r2SCAN meta-GGA predicts that Ir$_5$Si$_3$ in Pbam has a crystal density of 15.83 g/cm^3, an energy above the lowest-energy combination of other phases of 110 meV/atom, a cohesive energy E$_c$ of 6.73 eV atom⁻¹ and a density of states at the Fermi level of 0.31 per eV per atom.

r2SCAN meta-GGA predicts that PdAu17Al36 in P4/mmm has a heat of formation of -0.49 eV atom⁻¹.

r2SCAN+rVV10 predicts that the (111) surface of V2MoRu in Fm-3m has a workfunction of 3.88 eV.

r2SCAN+rVV10 gives Ba2PbGe2O7 in P-1 a crystal density of 5.80 g/cm^3, an energy above the lowest-energy combination of other phases of 75 meV/atom and a cohesive energy E$_c$ of 5.23 eV atom⁻¹.

r2SCAN meta-GGA gives a (11$\bar{1}$) slab of Na$_8$GaAl$_4$HSi$_6$BO$_{26}$F in P1 (remark: may be polar) a surface energy γ of 1.32 J/m^2.

an estimate of Ce³⁺'s light (r2SCAN+U ΔSCF and a learned potential's force constants, scaled to measurement) predicts that Y7H2O7F5 in R3 has a predicted energy of the 5d–4f luminescence of Ce³⁺ of 2.23 eV.

r2SCAN meta-GGA gives MoFeSi in F$\bar{4}$3m a crystal density of 7.17 g/cm^3, an energy above the lowest-energy combination of other phases of 110 meV/atom and a cohesive energy E$_c$ of 5.21 eV atom⁻¹.

r2SCAN meta-GGA predicts that a (103) slab of YFe$_2$Si$_2$ in I4/mmm has a workfunction of 3.90 eV.

r2SCANh gives Cu$_2$S in P4$_3$2$_1$2 a calculated minimum direct band gap of 1.70 eV, a crystal density of 6.00 g/cm^3 and an energy above the lowest-energy combination of other phases of 10 meV/atom. As measured, it has a density of 5.93 g/cm³ (tetragonal, quenched high-pressure form, specific gravity). As measured, Cu2S (monoclinic low chalcocite, P21/c) has a smallest direct gap of 1.28 eV (nanostructure, film, UV-visible reflectance).

r2SCAN meta-GGA predicts that Tl$_2$InTi$_{15}$O$_{12}$Te$_6$ in Amm2 has a magnetic moment of 0.00 Bohr magnetons per atom.

r2SCAN+rVV10 gives the (31-1) surface of Zn2Sn2Sb3As in C2 a surface energy γ of 0.63 J/m^2.

r2SCAN meta-GGA predicts that a (116) slab of Ba$_6$Zn$_2$Ta$_3$WO$_{18}$ in I4/mmm has an IP of 3.27 eV.